First-principles data

heazlewoodite (nickel subsulfide)
functional: PET-OMat (a learned potential that was trained on PBE), at its own relaxed structure and not DFT's
V/N: 13.3 Å^3/atom
observed: volume 13.60 Å³/atom (diffraction)

molybdenum borocarbide (Cmcm, #63)
functional: revPBE+D3
cell length a: 3.067 Å
unit cell dimension b: 17.254 Å
c-axis length: 3.033 Å

cubic Cs₂KMnF₆
functional: revPBE+D3
E_form: -2.72 eV per atom

Cs₂ZnGe₃Te₈ (P2₁2₁2₁, #19)
functional: DFT (PBE)
V/N: 39.8 Å^3/atom
observed: volume 35.86 Å³/atom (293 K, diffraction)

antifluorite Na2Se (Fm-3m)
functional: DFT (PBEsol)
E_form: -1.04 eV per atom
observed: formation enthalpy -1.18 eV/atom (298 K, thermochemical tables)

rutile titanium dioxide
functional: rVV10
bulk modulus B_0: 212 GPa
observed: bulk modulus 210.6 GPa (rutile, 298 K, Reuss value from single-crystal elastic constants)

alpha-bismuth telluride
functional: vdW-DF-cx, Reuss's bound, as under hydrostatic pressure
bulk modulus B_0: 30 GPa
observed: bulk modulus 37.4 GPa (at room temperature)

monoclinic tungsten dioxide
functional: B3LYP
cell length a: 5.594 Å
unit cell dimension b: 4.947 Å
c-axis length: 5.715 Å
β: 120.85 °
observed: a = 4.86, c = 2.77 Å (distorted rutile, rutile-type subcell of distorted form, on the paper's own axes)

PtHg₂ (P4/mmm, #123)
functional: rev-vdW-DF2
V/N: 22.5 Å^3/atom
observed: volume 21.33 Å³/atom (diffraction)

CsCdAuS₂ (Cmme, #67)
functional: vdW-DF2
cell length a: 6.978 Å
unit cell dimension b: 14.168 Å
c-axis length: 6.432 Å
observed: a = 6.583, b = 14.055, c = 6.037 Å (diffraction, on the paper's own axes)

lanthanum zirconate pyrochlore
functional: r2SCAN meta-GGA
energy required to separate the solid into free neutral atoms: 7.36 eV per atom

h-holmium manganite
functional: LAK
remark: 4f moments left out
Mn spin moment: 3.24 Bohr magnetons
observed: ordered moment 3.5 μB (hexagonal, for Mn, 4.2 K)